Simulation summary

With MACE-MPA-0 (machine-learned potential), we obtain for W4Mo3 [I4mm] a lowest ω_opt(Γ) (< 0 if imaginary) of 27.33 1/cm.
Calculations on orthorhombic Mn3Ni3Sn2 [Amm2, orthorhombic] (+1.2% (001) biaxial strain) with vdW-DF-C09 yield a magnetization M of 0.91 μB/atom. In experiments on unstrained Ni1.5Mn1.5Sn (alloy, Fm-3m), the saturation moment per atom is 1 μB (3 K, SQUID M(H) extrapolated from 7 T to zero field).
With PBE, we obtain for monoclinic GST-225 [Cm, monoclinic] (-1% (001) biaxial strain) an average in-plane stress (tensile positive) of -0.874 GPa.
Calculations on orthorhombic CuBiH4 [Cmmm, orthorhombic] (4 GPa) with rev-vdW-DF2 yield an a-axis length of 6.142 Å, a lattice parameter b of 6.805 Å, a c lattice constant of 3.038 Å, a calculated density of 7.233 g/cm³ and a nearest-neighbor distance averaged over all atoms of 1.750 Å.
With r²SCAN, we obtain for tetragonal ZnCuO2 [P4mm, tetragonal] (remark: doubtful) a near-Fermi-level density of states (DOS, window half-width ≈ 0.2 eV) of 0.218 states/eV per atom.
Calculations on monoclinic MgCd2ZnTe4 [Pm, monoclinic] (3 GPa) with GLLB-SC yield a CBM effective mass of 0.13 m_0.
Calculations on monoclinic ordered Sc0.6Al0.4N [C2/m, monoclinic] (+0.75% uniaxial strain parallel to [100]) with AM05 yield a calculated band gap Eg of 0.48 eV.
With PBE, we obtain for rhombohedral Co7Zn3Ga4 [R3, rhombohedral] an enthalpy of formation of -0.07 eV/atom.
With HSE06@PBE, we obtain for InGaPAs [Pm] (+1.5% biaxial strain in the (100) plane) a calculated band gap Eg of 0.81 eV.
With SevenNet-l3i5 (machine-learned potential), we obtain for Cs2PtCl6 [Fm-3m] an average volume per atom of 32.6 Å3/atom. Experiment gives Cs2PtCl6 (Fm-3m) a volume of 29.41 Å³/atom (diffraction).
With LDA, we obtain for rhombohedral InAlO3 [R3c, rhombohedral] (-0.75% uniaxial strain parallel to [1-100]) a CBM effective mass of 0.30 m_0.
With SevenNet-0 (machine-learned potential), we obtain for trigonal GaAlNP [P3m1, trigonal] an enthalpy of formation of -0.47 eV/atom.
With HSE06@PBE, we obtain for orthorhombic CaGe6N8 [Imm2, orthorhombic] a calculated smallest direct gap of 4.537 eV.
Calculations on In2Ga3P5 [R3m] with PBEsol yield an a-axis length of 3.965 Å, a c lattice constant of 48.83 Å, a calculated density of 4.448 g/cm³ and a nearest-neighbor distance averaged over all atoms of 2.399 Å.
With GLLB-SC, we obtain for tetragonal CuAgCl2 [P-4m2, tetragonal] (3 GPa) a calculated band gap Eg of 2.08 eV.
Calculations on Mo4S3Te5 [Cm] (-2.4% uniaxial strain along [010]) with rVV10 yield a CBM effective mass of 0.63 m_0.
With PET-OMat-S+D3(BJ) (machine-learned potential), we obtain for rhombohedral ordered Sc0.5In0.5N [R-3m, rhombohedral] (-0.8% (0001) biaxial strain) an average volume per atom of 11.8 Å3/atom.
Calculations on trigonal Ru2PtNi [P3m1, trigonal] (-0.5% (0001) biaxial strain) with optB88-vdW yield an average volume per atom of 13.7 Å3/atom.
With PET-OMAD-S (machine-learned potential), we obtain for paratellurite (tellurium dioxide) (+1.5% (100) biaxial strain) an average volume per atom of 14.6 Å3/atom. When unstrained TeO2 (P41212) is measured, the volume is 14.70 Å³/atom (diffraction).
Calculations on wurtzite cadmium telluride with LDA (remark: without LO-TO splitting) yield a highest phonon wavenumber at q = 0 (without LO–TO splitting) of 153 1/cm. As measured, CdTe (F-43m) has a highest zone-centre phonon of 141 cm⁻¹ (Raman scattering).
Calculations on hexagonal TaNbCN [P-6, hexagonal] with r²SCAN yield an a-axis length of 5.271 Å, a c lattice constant of 5.900 Å, a calculated density of 10.52 g/cm³ and a nearest-neighbor distance averaged over all atoms of 2.108 Å.
With PBE, we obtain for chalcopyrite CuGaS2 [I-42d] a hole effective mass (harmonic mean over directions) of 0.351 m_0. In experiments on it, the hole mass is 0.69 m_e (chalcopyrite).
With PBE+U, we obtain for triclinic VCo6PO12 [P1, triclinic] an a-axis length of 6.595 Å, a lattice parameter b of 6.605 Å and a c lattice constant of 6.618 Å.
Calculations on monoclinic TaHfC2 [C2/m, monoclinic] with PBE yield an average volume per atom of 11.8 Å3/atom.
Calculations on WCu [P4/nmm] with PBEsol yield a basal-plane ρλ of 10.45 10⁻¹⁶ Ω m² and a ρλ product along [001] of 16.66 10⁻¹⁶ Ω m².
Calculations on hexagonal ZrNiCu [P-62m, hexagonal] (under uniaxial strain of +1.5% in the [1-100] direction, other dimensions fixed) with PBE yield a nearest-neighbor distance averaged over all atoms of 2.556 Å, a minimum first-shell distance around Zr of 2.688 Å and a first-shell Zr bond distance (max.) of 2.955 Å.
Calculations on orthorhombic RuNbO4 [Cmmm, orthorhombic] (5 GPa) with r²SCAN yield a magnetization M of 0.18 μB/atom.
Calculations on cubic Dy2Hf2O7 [Fd-3m, cubic] (under uniaxial strain of +1.5% in the [110] direction, other dimensions fixed) with PBEsol yield a nearest-neighbor distance averaged over all atoms of 2.114 Å, a minimum first-shell distance around O of 2.056 Å and a first-shell O bond distance (max.) of 2.271 Å.
With revTPSS, we obtain for H-phase Ti2CS (8 GPa) an average volume per atom of 11.9 Å3/atom. Experiment gives Ti2CS (P63/mmc) at ambient pressure a volume of 12.49 Å³/atom (diffraction).
With PBE, we obtain for tetragonal HfVN2 [P4/mmm, tetragonal] a near-Fermi-level density of states (DOS, window half-width ≈ 0.2 eV) of 0.704 states/eV per atom, a Fermi velocity averaged over the Fermi surface of 3.598 10⁵ m/s, a spin polarization near the Fermi level of 50.32 % and a highest spin moment of any atom of 1.352 μ_B.
Calculations on Cd2SeTe [P3m1] with Stillinger-Weber (force field) yield an average volume per atom of 30.7 Å3/atom.
With PBEsol, we obtain for cubic NaAg2 [Fd-3m, cubic] an enthalpy of formation of -0.05 eV/atom.